Computed values

We ran r2SCAN meta-GGA on a neutral C interstitial in TiHfCN (space group R-3m) (32-atom cell) and found that its density of states within about 0.4 eV of the Fermi level is 0.299 states/eV per atom.
When a neutral Hf interstitial in HfSSe (space group P2/m) (24-atom cell, from the pure elements) is calculated with DFT (PBE) (remark: doubtful: it includes the strain energy of another functional's geometry), the defect formation energy is -0.47 eV.
We ran HSE06@PBE on a slab cut parallel to the (0001) plane of Si3N4 (silicon nitride) (about 7 Å thick) and found that its calculated band gap is 3.35 eV.
We ran r2SCAN meta-GGA on cubic perovskite KMnF3 (space group Pm-3m) and found that its net moment is 1.00 μB/atom.
When Rh substituting for Fe in CoFe (space group R-3m) (1 in 16) is calculated with DFT (PBE), the density of states within about 0.4 eV of the Fermi level is 1.181 states/eV per atom, the spin polarisation near the Fermi level is -45.56 % and the largest spin moment on one atom is 2.530 μB.
When SiO2 (amorphous) is measured, the ionisation energy is 9.4 eV. We ran r2SCAN meta-GGA on an α-cristobalite silicon dioxide(001) slab (10.6 Å film) and found that its ionization energy is 8.36 eV.
Experimentally, W0.5Mo0.5SSe (alloy, P63/mmc) has an optical gap of 1.74 eV (nanostructure, UV-Vis absorbance). We ran r²SCAN+D3(BJ) on a 2D sheet of ordered W0.5Mo0.5SSe (space group Pm) (1 layer) and found that its calculated smallest direct gap is 1.732 eV.
When a neutral O vacancy (next to 5 Mg and 1 Zn) in Mg2ZnO3 (space group P21/m) (24-atom cell, from the pure elements) is calculated with optB88-vdW (remark: doubtful: it includes the strain energy of another functional's geometry), the defect formation energy is 6.65 eV.
We ran MACE-MPA-0 (machine-learned potential) on Fe2CaPAs (space group I4mm) (remark: without LO-TO splitting) and found that its top optical phonon is 357 cm-1.
We ran PET-OMat-S (machine-learned potential) on a neutral Zr vacancy in Hf3Zr2N5 (space group R-3m) (30-atom cell, from the pure elements) and found that its defect formation energy is 2.45 eV.
When a NiMoSi(110) slab (space group F-43m) (9.9 Å film) is calculated with DFT (PBE), the calculated band gap is 0.00 eV.
When WSi2 (hexagonal, P6222) is measured, the band gap is 0.4 eV (film, thermal gap from intrinsic region above 800 K, metastable phase, sheet resistivity vs temperature). We ran AM05 on WSi2 (space group Fmmm) and found that its calculated band gap is 0.00 eV.